YRh2Ga2 in P4/nmm
functional: HISS
D(E) averaged from about 0.2 eV below to about 0.2 eV above EF: 0.375 states/eV per atom

Pt4ZnAu3 in Fmm2
functional: PBEsol
formation energy from the elements: -0.1 eV/atom

Sc2Cu3Ga in R-3m, Cd_Ga, on 1 of 4 sublattice sites
functional: N12
D(E) averaged from about 0.4 eV below to about 0.4 eV above EF: 0.875 states/eV per atom

ZrSe2 in P-6m2, two-dimensional (2D) nanosheet, 5-layer
functional: HSE06+D3
calculated minimum direct energy gap: 1.807 eV
experiment: bulk ZrSe2 (P-3m1): smallest direct gap = 1.61 eV

ordered TiIn0.5Al0.5 in P4/mmm
functional: HISS
bulk modulus B0: 119 GPa

Sc4AsTe3 in Cmmm
functional: optPBE-vdW
D(E) averaged from about 0.4 eV below to about 0.4 eV above EF: 0.641 states/eV per atom

V2ZnHg3Ga2 in Fmmm
functional: r²SCAN
average nearest-neighbor distance around Hg (CN = 12): 2.871 Å

Zr3Ni4Bi2Sb2 in Fmm2, neutral V_Zr (site 1 of 2), 33-atom cell, chemical potentials of the pure elements
functional: r²SCAN
defect formation enthalpy ΔHf: 4.1 eV

GdCd3(0001) surface in P6_3/mmc, film 7.4 angstroms in thickness
functional: r²SCAN
remark: doubtful
D(E) averaged from about 0.2 eV below to about 0.2 eV above EF: 0.559 states/eV per atom

Mg2GaBiN4 in Pmc2_1
functional: r²SCAN
electron effective mass: 0.10 m_e

NiCu2Al(100) surface in I-4m2, film 7.2 angstroms in thickness
functional: HSE06
remark: doubtful
D(E) averaged from about 0.2 eV below to about 0.2 eV above EF: 0.285 states/eV per atom

Te2As2S, Nb_Te (site 1 of 2) in a sheet, on 1 of 12 sublattice sites
functional: HSE06
remark: doubtful: it includes the strain energy of another functional's geometry
substitution energy: -0.5 eV

Mg2HgZn2Se5 in R3m, (11-20) surface, 4.1 Å film
functional: HSE06
calculated band-gap energy: 3.1 eV

ordered InP0.5As0.5(11-20) surface in P-6m2, film 7.7 angstroms in thickness
functional: r²SCAN
work function Φ: 5.6 eV

TiW2Al5 in P4/mmm, neutral Ti vacancy, 32-atom cell
functional: HSE06
D(E) averaged from about 0.4 eV below to about 0.4 eV above EF: 0.366 states/eV per atom

Ca2Pd3Ag in R-3m, neutral V_Ag, 24-atom cell, chemical potentials of the pure elements
functional: PBEsol
defect formation enthalpy ΔHf: 1.5 eV

Sr2Rh4BiSb3 in C222, neutral Sb vacancy (5-fold site), 30-atom cell, from the pure elements
functional: PBEsol
defect formation enthalpy ΔHf: 3.7 eV

Ti3Si5C8 in P3m1, P_Si (site 1 of 5), x_P = 5%
functional: r²SCAN
unit-cell parameter a: 3.162 Å
lattice constant c: 20.95 Å
⟨d⟩ from the doped site to its 4 NNs: 1.863 Å
per-atom volume change ΔV/V0: -0.217 %

SmTl3(111) surface in Pm-3m, film 5.5 angstroms in thickness
functional: PBEsol
remark: doubtful
D(E) averaged from about 0.2 eV below to about 0.2 eV above EF: 3.049 states/eV per atom

CdHg2S2Se in Cmc2_1, Cl_Se, on 1 of 6 sublattice sites
functional: PET-OMat-S (machine-learned potential)
substitution energy: -0.9 eV

VTaNbC3 in I4mm
functional: MACE-MPA-0 (machine-learned potential)
c44: 153.6 GPa
Hill-averaged Poisson ratio: 0.249
polycrystalline longitudinal sound velocity: 7.825 km/s
polycrystalline shear wave velocity: 4.522 km/s
Debye temperature ΘD from the average sound velocity: 678.3 K

SrCaAuAl in Amm2
functional: SevenNet-0 (machine-learned potential)
formation energy from the elements: -0.5 eV/atom

RuIr6Ga in P4/mmm
functional: rev-vdW-DF2
D(E) averaged from about 0.4 eV below to about 0.4 eV above EF: 0.713 states/eV per atom

CoCuAl(100) surface in P2_1/m, film 3.8 angstroms in thickness
functional: PBEsol+DMFT
maximum dynamically screened moment of a d shell in the paramagnetic state: 1.096 Bohr magnetons
maximum equal-time d-shell moment: 1.631 Bohr magnetons
quasiparticle mass enhancement 1/Z: 4.378

Sc2Rh5CuB2 in P4/mbm, Fe substituting for Cu, 1 in 4
functional: PBEsol
substitution energy: 0.0 eV

CoMgIn3 in Pm-3m
functional: WC
remark: doubtful: it includes the strain energy of another functional's geometry
mixing enthalpy with respect to Pm-3m CoIn4 and Pm-3m CoMg4: -41.20 meV atom⁻¹

Ir7Cu in Fm-3m
functional: r²SCAN
unit-cell parameter a: 7.648 Å

ReSeTe, S_Se (site 1 of 2) in a sheet, on 1 of 12 sublattice sites
functional: PBEsol
remark: doubtful
electron affinity: 3.8 eV

Ta4CoAl in P4/mcc, neutral Co_Al, 24-site supercell
functional: r²SCAN
average outward displacement of the defect's nearest neighbors: -0.074 Å
maximum atomic displacement in the host lattice: 0.086 Å

FePt2Zn(110) surface in P4/mmm, film 7.8 angstroms in thickness
functional: PBEsol
remark: doubtful
spin polarization near EF: -56.25 %

Sc2Pt3Al in R-3m
functional: HSE06
D(E) averaged from about 0.4 eV below to about 0.4 eV above EF: 0.377 states/eV per atom

La5Ag3 in P4/mmm
functional: r²SCAN
formation energy from the elements: -0.2 eV/atom